At the PET-OMAD-S (machine-learned potential) level, m-B₃Ni₄ shows a V/N of 8 Å³ per atom. In the lab, B3Ni4 (C2/c) shows a volume of 8.52 Å³/atom (diffraction).